First-principles data

compound	space group	method	remark	V/N [Å3/atom]	lab value
Pt₃Ta₅	Cmmm, orthorhombic	MACE-MPA-0 (machine-learned potential)	-	16.8	-
Cd2SiGePAs3	P1	PBEsol	-	23.6	-
RhCu4Zn5	P4/mmm	r2SCAN	-	12.6	-
AlBaSrZn	R3m, rhombohedral	PBEsol	-	36.4	-
HgSSe₃Zn₃	Cm, monoclinic	PET-MAD-S 1.6 (machine-learned potential)	-	23.4	-
Hf₂MoZn₂	Cmmm, orthorhombic	r2SCAN	-	17.7	-
Ta2Te3	P21/m	PET-OMat-S (machine-learned potential)	doubtful: it relaxed to a cell whose proportions differ from the given one's by over 8%	29.4	Ta2Te3 (C2/m): volume 25.83 Å³/atom (diffraction)
STeW	R3m, rhombohedral	HSE06+D3	-	21.4	-
Mg₈O₂S₃SeTe₂	Pmm2, orthorhombic	MACE-MPA-0 (machine-learned potential)	doubtful: it relaxed to a cell whose proportions differ from the given one's by over 8%	22.6	-
FeO₃Sc	Pnma, orthorhombic	r2SCAN	-	10.3	-
RhTeY	F4̄3m, cubic	r2SCAN	-	22.9	-
FInO₃Se	P2₁/m, monoclinic	SevenNet-0 (machine-learned potential)	-	15.7	-